Simulation summary

Na2MnNiF7 (Imma) was studied in PBE+U, where its volume equals 13.1 Å3/atom.
Within DFT-HSE06, Cu2CoSnSe4 (No. 5) is found to have a calculated band gap of 0.86 eV.
Within DFT-PBEsol, TiWPS (No. 187) is found to have a DOS near EF (about ±0.2 eV) of 0.730 states/eV per atom.
Within rVV10, PbZnTe2 (P3m1) is found to have a ΔHf of -0.26 eV per atom.
In the lab, unstrained SiC (R3m) shows a volume of 10.34 Å³/atom (diffraction). 4H-SiC (+1.2% biaxial strain in the (0001) plane) was studied in PET-OMat-S (machine-learned potential), where its volume equals 10.7 Å3/atom.
In experiments on unstrained AlAs (F-43m), the Poisson's ratio is 0.27 and the longitudinal speed of sound is 5.7 km/s (approximate, derived from GaAs/AlAs superlattice line frequencies with elastic model, along growth axis, Raman folded acoustic phonons). Within DFT-PBE, wurtzite AlAs (on the lattice of GaAs) is found to have a second-order elastic constant C13 of 27.57 GPa, a second-order elastic constant C33 of 134.6 GPa, a second-order elastic constant C44 of 31.62 GPa, a Poisson's ratio from the Hill-averaged bulk and shear moduli of 0.246, a longitudinal sound speed in the polycrystalline material of 5.675 km s⁻¹ and a polycrystalline shear wave velocity of 3.292 km s⁻¹.
MnHfO2Br2 (Pmm2) (+3.6% uniaxial strain along [010], other dimensions held) was studied in rev-vdW-DF2 (remark: doubtful), where its electron band mass equals 3.45 mₑ.
ordered Ge0.25Si0.75O2 (No. 81) (+3% uniaxial strain along [100]) was studied in HSE06@PBE, where its calculated min. direct gap equals 7.028 eV.
Within DFT-PBE, MgCNi3 (No. 221) is found to have a DOS near EF (about ±0.2 eV) of 0.886 states/eV per atom.
Within DFT-PBE, chalcopyrite BeSiN2 (I-42d) (-1.2% uniaxial strain along [001]) is found to have an average Poisson strain of 0.370 %.
Cs2PbCdCl6 (P4/mmm) (+1% biaxial strain in the (001) plane) was studied in HSE06@PBE, where its calculated band gap equals 2.06 eV.
As measured, SnO2 (rutile, P42/mnm) has a band gap of 3.5 eV. SnO2 (P63/mmc) was studied in r2SCANh, where its calculated min. direct gap equals 3.325 eV.